Compound & Space group & Case & Method & Result & expt. \\
\hline
B2 CoAl & Pm$\bar{3}$m, #221 & -0.5% biaxial strain in the (001) plane & GGA-PBE & average DOS within approximately ±0.2 eV of the Fermi level 0.437 states/eV per atom; mean Fermi speed 3.147 10⁵ m/s; strain energy 0.613 meV atom⁻¹; direction-averaged in-plane stress σ$_{ip}$ (positive for tension) -1.531 GPa & - \\
SrAgPO$_4$ & Cmcm, #63 & on the lattice of CaAgPO4 & GGA-PBEsol & electron effective mass m* 0.42 mₑ & - \\
AgCuS & Cmcm & - & PET-OMat-S (machine-learned potential) & volume 18.9 Å^3/atom & volume = 18.00 Å³/atom (diffraction) \\
HgZnS2 & P3m1 & +3% biaxial strain in the (11-20) plane, other dimensions held & PET-OMat-S (machine-learned potential) & strain energy 16.52 meV atom⁻¹; direction-averaged in-plane stress σ$_{ip}$ (positive for tension) 3.527 GPa & - \\
ordered Sn$_{0.1}$Si$_{0.4}$Ge$_{0.5}$ & R3m, #160 & -1% biaxial strain in the (0001) plane & MACE-MPA-0 (machine-learned potential) & strain energy 1.994 meV atom⁻¹; direction-averaged in-plane stress σ$_{ip}$ (positive for tension) -1.401 GPa & - \\
ordered In$_{0.5}$Ga$_{0.5}$S & P$\bar{6}$m2, #187 & +1% biaxial strain in the (0001) plane & PBE+rVV10L & electron effective mass m* 0.15 mₑ & - \\
InS & - & atomically thin sheet, -1.2% uniaxial strain along a shortest lattice vector & PBE+D3(BJ)+SOC & E$_{vac}$ − E$_{VBM}$ 6.33 eV & - \\
MgHgS2 & P-4m2 & - & GGA-PBE & direction-averaged hole mass m$_h$ (harmonic mean) 0.362 mₑ; Hill shear modulus 17.38 GPa; modulus of elasticity (Hill average) 46.97 GPa; elastic stiffness coefficient c$_{11}$ 83.84 GPa; elastic stiffness coefficient c$_{12}$ 31.42 GPa & - \\
argutite (GeO$_2$) & - & at 9 GPa & PBEsol+D3(BJ) & calculated direct band gap 2.002 eV & GeO2 (rutile, P42/mnm) at ambient pressure: band gap = 4.68 eV \\
CdMgZn$_2$Se$_2$Te$_2$ & Cmm2, #35 & - & r²SCAN & length of lattice vector a 8.527 Å; b-axis length 8.628 Å; length of lattice vector c 6.120 Å; crystal density 5.021 g cm⁻³; average distance from each atom to its closest neighbor 2.572 Å & - \\
Ti$_8$C$_5$ & R$\bar{3}$m, #166 & +0.5% biaxial strain in the (11-20) plane & PET-OMat-S (machine-learned potential) & strain energy 0.701 meV atom⁻¹; direction-averaged in-plane stress σ$_{ip}$ (positive for tension) 1.792 GPa & - \\
Pt & Fm$\bar{3}$m, #225 & +1.2% biaxial strain in the (111) plane & MEAM (force field) & volume 15.2 Å^3/atom & unstrained Pt (Fm-3m): volume = 15.08 Å³/atom (diffraction) \\